Calculated properties

formula, symmetry, case, experiment, theory, volume [Å^3/atom]
NaAcGeSe4, P21, -, -, r²SCAN, 31.0
HI2Rb, "C2/m, #12", -, -, r2SCAN+rVV10, 35.3
P2Ti, "P4/nmm, #129", -, -, r²SCAN, 14.3
PtAu4, I4/m, -, -, r²SCAN, 17.0
MgHfN2, R-3m, -, -, HSE06, 11.2
SbSeBr, P3m1, -, -, r2SCAN+rVV10, 29.8
RbK3S6, Cm, -, -, r2SCAN+rVV10, 27.1
CsTe2Y3Zn4, "P-6m2, #187", -, -, r²SCAN, 27.7
KNdPdO3, C2/m, -, "volume 15.45 Å³/atom (294 K, diffraction)", r²SCAN, 15.6
AsPZr2, "R-3m, #166", -, -, r2SCAN+rVV10, 19.3
AgCl4I, "I4/mcm, #140", -, -, r2SCAN+D4, 26.1
Ba2K3Sb3, "I-42m, #121", -, -, r2SCAN+rVV10, 40.6
AsInSe2Zn2, "P3m1, #156", -, -, r2SCAN+rVV10, 24.5
SnAsBr, P-3m1, -, -, optB88-vdW, 32.6
CdCsSe3Y, "Cmcm, #63", -, "volume 30.91 Å³/atom (153 K, diffraction)", r²SCAN, 32.1
Ba2SiSr, "I-4, #82", -, -, r²SCAN, 41.3
PPtSb, "Pca21, #29", -, -, r²SCAN, 19.1
Ca2H2Te, P-3m1, -, -, r²SCAN, 21.3
CuScO2, Pnnm, no spin, "CuScO2 (P63/mmc): volume 12.77 Å³/atom (50 K, diffraction)", r²SCAN, 11.2
AlNi2V2, "I4/mmm, #139", -, -, PBE, 12.6
CHgSc3, "Pm-3m, #221", -, -, r²SCAN, 18.4
CaYInTe3, Imm2, -, -, PBE, 33.4
rhombohedral CdO3Ti, -, -, volume 11.85 Å³/atom (diffraction), r²SCAN, 11.8
Br3GeI3LaNa, "P3, #143", -, -, PBE, 33.2